First-principles data

| Formula | Space group | System | lab value | Theory | Remark | Result |
|---|---|---|---|---|---|---|
| CoNi4Si10 | R-3m | +2.4% biaxial strain in the (0001) plane | - | DFT (LDA) | - | strain normal to the (0001) plane -1.400 % |
| SnSiC2 | P-4m2 | - | - | DFT-PBE | - | static dielectric constant 12.5 |
| HfTa2NbN4 | P3m1 | 10% unlike-species pairs, P3m1 ordering | - | DFT-PBEsol | - | volume 10.6 Å³ per atom |
| TlInClBr | P4mm | uniaxial [001] strain of +1% | - | DFT-PBE | doubtful | electron effective mass 0.28 electron masses |
| TiTaRu2 | P4/mmm | +1% biaxial strain in the (001) plane | - | DFT-PBEsol | doubtful: the average over energy may be far from the value at the Fermi level itself, and can even change the other way | density of states within about 0.2 eV of the Fermi level 0.800 states/eV per atom |
| CoPdNi | P3m1 | +1.5% isotropic strain within the (11-20) plane | - | EAM (force field) | - | energy relative to the unstrained cell 4.565 meV/atom; mean in-plane stress, positive in tension 3.840 GPa |
| MgZnNF | P-6m2 | -2% isotropic strain within the (0001) plane | - | SevenNet-0 (machine-learned potential) | - | lowest optical phonon at the zone centre (negative if imaginary) -138.7 cm⁻¹ |
| Hf2ZrCN | R3m | - | - | DFT (r2SCAN) | - | lattice constant a 3.274 Å; lattice constant c 23.78 Å; density 10.70 g/cm³; mean distance to the nearest neighbour 2.235 Å; shortest distance from C to its first shell of neighbours 2.218 Å; longest distance from C to its first shell of neighbours 2.374 Å |
| GdGaAl2O6 | R3 | - | - | DFT-PBE | - | volume 10.4 Å³ per atom |
| CdZnO2 | P3m1 | - | - | DFT-PBEsol | - | density 6.247 g/cm³; mean distance to the nearest neighbour 2.018 Å; lattice constant a 3.380 Å; lattice constant c 5.636 Å; mean distance from the O site to its 4 nearest neighbours 2.090 Å |
| cubic Rb2AgSbCl6 | - | - | - | DFT-PBEsol | - | density 3.514 g/cm³; mean distance to the nearest neighbour 2.842 Å; lattice constant a 10.51 Å; mean distance from the Rb site to its 12 nearest neighbours 3.714 Å |
| FeSb2 | Pnnm | - | band gap = 0.03 eV (marcasite, single crystal, electrical resistivity) | DFT (r2SCAN) | - | computed band gap 0.00 eV |